Simulation summary

| compound | space group | case | measured | functional | remark | WF [eV] |
|---|---|---|---|---|---|---|
| Sc3IrGa2Al3 | - | (10-10) slab, around 12 Å in thickness, indices relative to the ordered structure's axes | - | BEEF-vdW | - | 3.80 |
| MnFe2Ge | F-43m, #216 | (110) surface, t_film = 6.0 Å | - | HSE06 hybrid DFT | doubtful | 4.60 |
| Y2PdGa | Fm-3m, #225 | (110) surface, t_film = 9.9 Å | - | HSE06 hybrid DFT | - | 3.38 |
| RuIn3 | P42/mnm, #136 | (100) surface, t_film = 7.0 Å | - | vdW-DF2 | - | 3.94 |
| YPt2Sn | P63/mmc, #194 | (10-10) surface, t_film = 3.9 Å | - | SOGGA | - | 3.87 |
| LaHg2 | - | (11-20) slab, roughly 8 Å in thickness, outermost Hg sites occupied by Cd | - | DFT-LDA | - | 3.95 |
| Mg5LaAg4 | P4/mmm, #123 | (101) surface, t_film = 9.7 Å | - | r2SCAN meta-GGA | - | 3.58 |
| PtPd4Cu4 | I4/mmm, #139 | (001) surface, t_film = 3.7 Å | - | GGA-PBEsol | - | 5.10 |
| C | P6/mmm, #191 | isolated sheet, number of layers: 1 | C (single-layer graphene, P63/mmc): work function = 4.57 eV (monolayer) | GGA-PBEsol | doubtful | 4.30 |
| LaNiGa3 | I-4m2, #119 | (100) surface, t_film = 8.4 Å | - | GGA-PBEsol | - | 3.90 |
| C1b NiMnSb | - | (110) surface, t_film = 8.2 Å | - | GGA-PBEsol | - | 4.42 |
| Pd2NiTe6 | P-31m, #162 | (10-10) surface, t_film = 6.0 Å | - | GGA-PBEsol | - | 4.78 |